Computed values

| crystal | symmetry | case | functional | remark | result | observed |
|---|---|---|---|---|---|---|
| vacancy-ordered double perovskite Rb2SnBr6 | Fm-3m | on the lattice of Cs2SnBr6 | DFT-PBEsol | - | nearest-neighbor distance averaged over all atoms 2.890 Å; ⟨d⟩ from the Rb site to its 12 NNs 3.822 Å | - |
| CuAgCr2Ti2S8 | Imm2 | +2% uniaxial strain along [100] | hybrid DFT (HSE06) | - | net magnetization 0.43 μ_B/atom | - |
| HfNiSi | F-43m | - | DFT (r2SCAN) | doubtful: it includes the strain energy of another functional's geometry | formation energy per atom -0.85 eV/atom | - |
| NbMoS<sub>4</sub> | P-6m2 | -1.5% [11-20] uniaxial strain | PBE+D3(BJ) | - | density of states within about 0.2 eV of the Fermi energy 0.424 states/eV per atom; E(ε) − E(0) 2.514 meV per atom; uniaxial stress σ (positive in tension) -2.901 GPa | - |
| sinoite (Si<sub>2</sub>N<sub>2</sub>O) | - | ε<sub>biax</sub> = +2% in the (001) plane | DFT (LDA) | - | average volume per atom 12.1 Å^3/atom | unstrained Si2N2O (Cmc21): volume = 11.76 Å³/atom (diffraction) |
| eta2-AlCu | - | +0.8% [100] uniaxial strain | DFT-PBEsol | - | density of states within about 0.2 eV of the Fermi energy 0.205 states/eV per atom; E(ε) − E(0) 0.476 meV per atom; uniaxial stress σ (positive in tension) 1.321 GPa | - |
| PtS<sub>2</sub> | - | free-standing 2D crystal | HSE06@PBE | - | theoretical VBM–CBM gap 2.54 eV | - |
| ZrAl3-type Pd3Tl | I4/mmm | - | PET-OMat-S (machine-learned potential) | - | average volume per atom 17.0 Å^3/atom | - |
| LaCuSTe | P2<sub>1</sub>/c | ε<sub>biax</sub> = -1.5% in the (010) plane | DFT-PBEsol | - | average volume per atom 22.2 Å^3/atom | unstrained LaCuSTe (P21/c): volume = 23.46 Å³/atom (153 K, diffraction) |
| PtPdNi<sub>2</sub>Si<sub>4</sub> | Pm | (010) biaxial strain, ε<sub>∥</sub> = -3.6%, ε<sub>⊥</sub> = 0 | DFT (r2SCAN) | - | theoretical VBM–CBM gap 0.00 eV | - |
| Na<sub>3</sub>Cu<sub>5</sub>O<sub>4</sub> | Cm | ε<sub>biax</sub> = -2.4% in the (001) plane | HSEsol | - | theoretical VBM–CBM gap 2.17 eV | - |
| VWO<sub>5</sub> | I4mm | at p = 12 GPa | DFT-PBE | - | unit-cell edge length a 5.093 Å; c lattice constant 8.351 Å; volumetric mass density 4.825 g/cm3; nearest-neighbor distance averaged over all atoms 1.781 Å; shortest V nearest-neighbour distance 1.737 Å; longest V bond length in the first coordination shell 1.803 Å | - |
| Ga2TeSe | P-3m1 | +3.6% biaxial strain in the (0001) plane | PBE+D3(BJ) | - | unit-cell edge length a 4.075 Å; c lattice constant 31.78 Å; volumetric mass density 5.029 g/cm3; nearest-neighbor distance averaged over all atoms 2.541 Å; shortest Te nearest-neighbour distance 2.676 Å; longest Te bond length in the first coordination shell 2.678 Å | - |
| beta-Si3N4 | P63/m | -3% uniaxial strain along [1-100], other dimensions held | DFT (r2SCAN) | - | conduction-band effective mass 0.49 m₀ | Si3N4 (amorphous): electron mass = 0.5 m_e (film, approximate value) |
| Li2PdGa | F-43m | - | MACE-MPA-0 (machine-learned potential) | without LO-TO splitting | ω<sub>max</sub>(Γ) 379 1/cm | - |
| Cu<sub>3</sub>NbSe<sub>2</sub>S<sub>2</sub> | Cmm2 | ε<sub>biax</sub> = +0.5% in the (001) plane | hybrid DFT (HSE06) | - | theoretical minimum direct energy gap 2.875 eV | - |
| Si<sub>2</sub>AlMo<sub>2</sub>N<sub>5</sub> | R3m | - | PET-OMat-S (machine-learned potential) | - | lowest optical-branch frequency at the BZ center (negative for an imaginary mode) -77.12 1/cm | - |
| ordered Hf<sub>0.25</sub>Ti<sub>0.75</sub>Si | Pmn2<sub>1</sub> | Pmn21 site ordering, fraction of unlike pairs = 40% | DFT-PBEsol | - | density of states within about 0.4 eV of the Fermi energy 0.393 states/eV per atom | - |
| Hg | I4/mmm | - | DFT (r2SCAN) | - | density of states within about 0.4 eV of the Fermi energy 0.165 states/eV per atom | - |
| hexagonal ReB<sub>2</sub> | - | - | PET-OMAD-S (machine-learned potential) | - | average volume per atom 9.0 Å^3/atom | volume = 9.08 Å³/atom (diffraction) |
| ordered In<sub>0.75</sub>Ga<sub>0.25</sub>Se | I422 | - | DFT-PBEsol | - | average volume per atom 25.4 Å^3/atom | - |
| ZnCdIn<sub>4</sub>Se<sub>8</sub> | C2 | -1% [001] uniaxial strain | HSE06@PBE | - | theoretical minimum direct energy gap 1.710 eV | - |
| ordered In<sub>0.5</sub>Ga<sub>0.5</sub>Te | P4/mmm | - | SCAN | - | average volume per atom 27.6 Å^3/atom | - |
| Ti<sub>2</sub>Nb<sub>3</sub>VN<sub>6</sub> | P3m1 | - | SevenNet-l3i5 (machine-learned potential) | - | average volume per atom 10.2 Å^3/atom | - |